{"formula": "orthorhombic YGe₃", "sg": "Cmmm", "xc": "r²SCAN", "volume [Å³ per atom]": 20.7}
{"formula": "wurtzite HgS", "xc": "r²SCAN", "volume [Å³ per atom]": 26.2, "experiment": "HgS (F-43m): volume = 25.05 Å³/atom (diffraction)"}
{"formula": "trigonal NiYTeO₆", "sg": "P-31c", "xc": "r²SCAN", "volume [Å³ per atom]": 12.0}
{"formula": "orthorhombic perovskite CoCaO₃", "xc": "r²SCAN", "volume [Å³ per atom]": 10.5}
{"formula": "B2 RhY", "sg": "Pm-3m", "xc": "r²SCAN", "volume [Å³ per atom]": 19.9, "experiment": "volume = 19.77 Å³/atom (diffraction)"}
{"formula": "orthorhombic CoMn₂Ca₂As₃", "sg": "Cmcm", "xc": "r²SCAN", "volume [Å³ per atom]": 21.0}
{"formula": "orthorhombic Cl₂O₃", "sg": "P2₁2₁2₁", "xc": "r²SCAN+D4", "volume [Å³ per atom]": 17.6}
{"formula": "half-Heusler RhHfSb", "xc": "r²SCAN", "volume [Å³ per atom]": 20.5}
{"formula": "cubic AlIrNb₆", "sg": "Pm-3", "xc": "r²SCAN", "volume [Å³ per atom]": 17.2}
{"formula": "CF-type Al₂CaO₄", "xc": "HSE", "volume [Å³ per atom]": 9.4, "experiment": "Al2CaO4 (P21/c): volume = 12.76 Å³/atom (diffraction)"}
{"formula": "Mn4Fe3Rh2", "sg": "P-3m1", "xc": "r²SCAN", "volume [Å³ per atom]": 13.4}
{"formula": "B4 ZnO", "xc": "r²SCAN", "volume [Å³ per atom]": 11.8, "experiment": "volume = 11.90 Å³/atom (293 K, diffraction)"}
{"formula": "hexagonal BeIr₃GdB", "sg": "P6₃/mmc", "xc": "r²SCAN", "volume [Å³ per atom]": 13.7}
{"formula": "orthorhombic SnRbI₃", "sg": "Pnma", "xc": "GGA-PBE", "volume [Å³ per atom]": 44.9, "experiment": "volume = 41.84 Å³/atom (diffraction)"}
{"formula": "monoclinic AlGaBi₂O₆", "sg": "Cm", "xc": "r²SCAN+rVV10", "volume [Å³ per atom]": 12.3}
{"formula": "orthorhombic CaNH", "sg": "Pnma", "xc": "r²SCAN", "volume [Å³ per atom]": 11.3}
{"formula": "orthorhombic Ti₂O₃", "sg": "Immm", "xc": "r²SCAN", "volume [Å³ per atom]": 10.5, "experiment": "Ti2O3 (R-3c): volume = 10.53 Å³/atom (diffraction)"}
{"formula": "cubic Rh₈Ni₁₂Mn₃B₆", "sg": "Fm-3m", "xc": "r²SCAN", "volume [Å³ per atom]": 10.9}
{"formula": "tetragonal MnKCl₃", "sg": "P4/mbm", "xc": "r²SCAN+U", "volume [Å³ per atom]": 25.1}
{"formula": "tetragonal InAgF₄", "sg": "I4₁/a", "xc": "r²SCAN", "volume [Å³ per atom]": 13.6}
{"formula": "tetragonal Ga₄Au₄Sr", "sg": "P4/nbm", "xc": "r²SCAN", "volume [Å³ per atom]": 21.1}
{"formula": "hexagonal FeMoP", "sg": "P-62m", "case": "no spin", "xc": "r²SCAN", "volume [Å³ per atom]": 12.0}
{"formula": "hexagonal Pb₃CdCa₅", "sg": "P-62m", "case": "no spin", "xc": "r²SCAN", "volume [Å³ per atom]": 30.2}
{"formula": "Ba3In2O4S2", "sg": "Amm2", "xc": "r²SCAN+rVV10", "volume [Å³ per atom]": 22.9}
{"formula": "hexagonal NbI₅", "sg": "P6₃/mmc", "xc": "optB86b-vdW", "volume [Å³ per atom]": 46.6, "experiment": "NbI5 (P-1): volume = 37.95 Å³/atom (diffraction)"}
{"formula": "tetragonal CoYPH", "sg": "P4/nmm", "xc": "r²SCAN", "volume [Å³ per atom]": 13.1}
{"formula": "rhombohedral ZnSr₂TeO₆", "sg": "R-3m", "xc": "r²SCAN", "volume [Å³ per atom]": 13.2}
{"formula": "trigonal Ni₁₀La₃H₁₇", "sg": "P-31m", "xc": "r²SCAN", "volume [Å³ per atom]": 8.8}
{"formula": "monoclinic VSnCsSe₄", "sg": "P2₁", "xc": "r²SCAN+rVV10", "volume [Å³ per atom]": 31.9}
{"formula": "tetragonal Fe₂Sr₃O₅Cl₂", "sg": "I4/mmm", "xc": "r²SCAN+rVV10", "volume [Å³ per atom]": 15.2, "experiment": "volume = 15.40 Å³/atom (diffraction)"}
{"formula": "orthorhombic SnPbF₈", "sg": "Cmmm", "xc": "optB86b-vdW", "volume [Å³ per atom]": 14.2}
{"formula": "cubic VRuSe", "sg": "F-43m", "xc": "GGA-PBE", "volume [Å³ per atom]": 16.7}